{"formula": "monoclinic KCu11(PO4)4", "sg": "Cm", "xc": "r2SCANh", "formation energy [eV/atom]": -1.40}
{"formula": "Nb6RhAu", "sg": "Pm-3", "xc": "PBEsol", "volume [Å³/atom]": 17.0}
{"formula": "rhombohedral ThTcBr", "sg": "R-3m", "xc": "HSE06", "computed band gap [eV]": 0.00}
{"formula": "orthorhombic Zr4CoN2", "sg": "Cmcm", "xc": "r2SCAN", "shear modulus [GPa]": 112, "Young's modulus [GPa]": 277}
{"formula": "trigonal Ca2H3Br", "sg": "P-3m1", "xc": "r2SCAN", "formation energy [eV/atom]": -1.09}
{"formula": "orthorhombic NaGe2N3", "sg": "Cmc21", "case": "(110) facet", "xc": "r2SCAN+rVV10", "semilocal electron affinity [eV]": 1.97, "semilocal ionisation energy [eV]": 5.07}
{"formula": "orthorhombic TlSmF4", "sg": "Pnma", "xc": "r2SCAN", "formation energy [eV/atom]": -3.62}
{"formula": "rhombohedral Ni32Si32B", "sg": "R3", "case": "no spin", "xc": "r2SCAN", "formation energy [eV/atom]": -0.32}
{"formula": "PrScO3", "sg": "Pnma", "experiment": "PrScO3 (Pnma): static permittivity 29 (film, along b, microwave microscopy)", "xc": "HSE06", "static dielectric constant": 23.3}
{"formula": "CdAlSbSe", "sg": "R3m", "xc": "HSE06+D3", "formation energy [eV/atom]": -0.46}
{"formula": "CdCN2", "sg": "R-3m", "xc": "HSE06 (on a learned potential's structures, which DFT didn't relax again where its forces were small, with any size correction from that potential's own relaxations, and in HSE06's lattice)", "remark": "here with no correction for the supercell's size", "migration barrier for interstitial Cu along the easiest path, by HSE06 [eV]": 0.55}
{"formula": "PbFCl-type LaSeF", "sg": "P4/nmm", "xc": "r2SCAN", "density [g/cm³]": 6.36, "energy above competing phases [meV/atom]": 8, "cohesive energy [eV/atom]": 5.78}
{"formula": "monoclinic Sr2LaSbO6", "sg": "P21/c", "case": "(111) facet", "xc": "r2SCAN", "surface energy [J/m2]": 1.04}
{"formula": "monoclinic CoNi3Si4", "sg": "Pm", "xc": "r2SCAN", "bulk modulus [GPa]": 190}
{"formula": "RbAg3Te2", "sg": "C2/m", "case": "neutral Te vacancy", "xc": "r2SCAN+rVV10", "change of the net moment by a vacancy [μB]": 0.00}
{"formula": "rhombohedral Bi4Se2S", "sg": "R-3m", "xc": "r2SCAN+D4", "computed band gap [eV]": 0.00}